Compound & Symmetry & System & Method & Remark & Result & measured \\
\hline
Ga$_{2}$In$_{2}$TeS$_{3}$Se$_{2}$ & P1, No. 1 & - & GGA-PBEsol & - & VRH shear modulus G 15.88 GPa; Hill-averaged Young's modulus 39.75 GPa; Poisson's ratio (Hill) 0.251; speed of sound (longitudinal, polycrystalline) 3.171 km/s; transverse wave speed c$_{T}$ in a polycrystalline solid 1.828 km/s & - \\
PtTe2 & P-3m1 & - & HSE & without LO-TO splitting & maximum zone-center phonon frequency (no LO-TO splitting) 176 1/cm & - \\
Hf-Pt-Zn compound HfPtZn$_{2}$ & F-43m, No. 216 & - & WC & - & density of electronic states g(E) within roughly 0.2 eV on either side of the Fermi level 0.388 states/eV per atom; mean Fermi velocity ⟨v$_{F}$⟩ 4.231 10⁵ m/s & - \\
copper chromium oxide CuCrO$_{2}$ & Cmcm, No. 63 & at 3 GPa & r²SCAN & - & net magnetic moment μ 0.0 Bohr magnetons per atom & - \\
Ba2ScAlO5 & Imma & - & GGA-PBEsol & - & heat of formation -3.2 eV per atom & - \\
RbNaTa2O6 & Fm-3m & - & MACE-MPA-0+D3(BJ) (machine-learned potential) & - & bulk modulus K 188 GPa & - \\
TlAsF6 & R-3 & - & r²SCAN & - & average high-frequency dielectric constant 2.368; static refractive index n(0) averaged over directions 1.539; linear birefringence (e-ray index minus o-ray index) 0.022 & - \\
zinc copper chloride ZnCu$_{2}$Cl$_{4}$ & I-42m, No. 121 & at 16 GPa & GGA-PBEsol & - & lowest optical-branch frequency at the BZ center (negative for an imaginary mode) 20.02 1/cm; average high-frequency dielectric constant 4.955; static refractive index n(0) averaged over directions 2.226; linear birefringence (e-ray index minus o-ray index) -0.012 & - \\
ZrCr5Ga2 & P-4m2 & - & SOGGA11 & - & volume per atom 14 Å3/atom & - \\
delafossite CuAlO$_{2}$ & R-3m, No. 166 & - & GGA-PBEsol & - & volume per atom 10 Å3/atom & volume = 10.04 Å³/atom (diffraction) \\
AuZn5 & P-62m & at 7.5 GPa & TM & - & volume per atom 13 Å3/atom & - \\
sodium thallium sulfide NaTlS$_{5}$ & Cm, No. 8 & - & GGA-PBEsol & - & static relative permittivity 12 & - \\
Sn$_{2}$Ge$_{3}$SeTe$_{4}$ & R3m, No. 160 & -1.6% biaxial strain in the (11-20) plane & rVV10 & without LO-TO splitting & maximum zone-center phonon frequency (no LO-TO splitting) 164 1/cm & - \\
SrCuSn & P4/nmm & - & PET-OMat-S (machine-learned potential) & - & heat of formation -0.4 eV per atom & - \\
La2AgIn3 & P3m1 & - & AM05 & - & heat of formation -0.5 eV per atom & - \\
Co4Ni5PtCu2 & I4/mmm & - & EAM (force field) & - & bulk modulus K 169 GPa & - \\
lead cadmium tin telluride Pb$_{2}$CdSnTe$_{4}$ & R3m, No. 160 & - & SevenNet-l3i5 (machine-learned potential) & - & heat of formation -0.4 eV per atom & - \\
CsSr$_{2}$O$_{6}$I & R-3, No. 148 & - & GGA-PBEsol & - & static relative permittivity 9 & - \\
In$_{2}$C$_{3}$N$_{6}$ & C2/m, No. 12 & -3% uniaxial strain along [100] & GGA-PBEsol & - & lowest optical-branch frequency at the BZ center (negative for an imaginary mode) 86.12 1/cm & - \\
zinc lead oxide Zn$_{2}$PbO$_{4}$ & Fd-3m, No. 227 & on the lattice of Ni2PbO4 & SevenNet-0 (machine-learned potential) & without LO-TO splitting & maximum zone-center phonon frequency (no LO-TO splitting) 582 1/cm & - \\
ScPd2Zn & P4/mmm & - & GGA-PBEsol & - & heat of formation -0.7 eV per atom & - \\
Ru-Co-Cu compound Ru$_{2}$CoCu & R-3m, No. 166 & - & r²SCAN & - & lowest optical-branch frequency at the BZ center (negative for an imaginary mode) 85.60 1/cm & - \\
potassium scandium fluoride KSc$_{2}$F$_{7}$ & Cmmm, No. 65 & - & r²SCAN & - & heat of formation -4.1 eV per atom & - \\
Ni-Pt-Al compound Ni$_{3}$PtAl$_{4}$ & Pmmm, No. 47 & - & GGA-PBEsol & - & volume per atom 12 Å3/atom & - \\